First-principles data

Mo<sub>2</sub>InC (R3m, rhombohedral)
functional: r2SCAN
volume: 14.6 Å³ per atom

TaRh<sub>5</sub> (Cmmm, orthorhombic), ε<sub>biax</sub> = +0.5% in the (010) plane
functional: HSE06
volume: 14.1 Å³ per atom

L12 PtNi<sub>3</sub>, uniaxial strain ε = +1.5% along [110]
functional: PBEsol
volume: 11.7 Å³ per atom

1T-VS2 (P-3m1), at 1.5 GPa
functional: rev-vdW-DF2
volume: 16.2 Å³ per atom

Rh<sub>5</sub>Fe (P4/mmm, tetragonal), pressurized to 5 GPa
functional: PBEsol
remark: not the ground state
volume: 12.9 Å³ per atom

Ti<sub>2</sub>InN MAX phase
functional: SevenNet-0 (machine-learned potential)
volume: 14.6 Å³ per atom

NaRhSe<sub>2</sub> (R-3m, rhombohedral)
functional: LDA
volume: 19.7 Å³ per atom

SrPbBi<sub>2</sub> (P4/mmm, tetragonal)
functional: PBEsol
volume: 31.0 Å³ per atom

C<sub>4</sub>H<sub>9</sub>NO<sub>4</sub>Se (Pc, monoclinic), pressurized to 4.5 GPa
functional: rVV10
volume: 8.3 Å³ per atom

Mo4Co2NiAg (Pmm2)
functional: SevenNet-0 (machine-learned potential)
volume: 14.0 Å³ per atom

Al<sub>13</sub>C<sub>2</sub> (R-3m, rhombohedral)
functional: r2SCAN
volume: 20.7 Å³ per atom

Ta<sub>3</sub>W<sub>3</sub>Ti<sub>2</sub> (Immm, orthorhombic), pressurized to 12 GPa
functional: HSE06
volume: 16.0 Å³ per atom

Zn<sub>3</sub>MgO (Pm-3m, cubic)
functional: HSEsol+SOC
volume: 15.1 Å³ per atom

KScIn<sub>2</sub>Br<sub>6</sub> (R3, rhombohedral), R3-type order, 80% pairs of dissimilar atoms
functional: HSE06
volume: 37.3 Å³ per atom

tetragonal Bi<sub>4</sub>Ti<sub>3</sub>O<sub>12</sub>, pressurized to 7.5 GPa
functional: PBEsol
volume: 11.8 Å³ per atom
lab value: Bi4Ti3O12 (Fmmm) at ambient pressure: volume = 12.97 Å³/atom (diffraction)

ZrPtIn (P-62m, hexagonal)
functional: MACE-MPA-0 (machine-learned potential)
volume: 19.9 Å³ per atom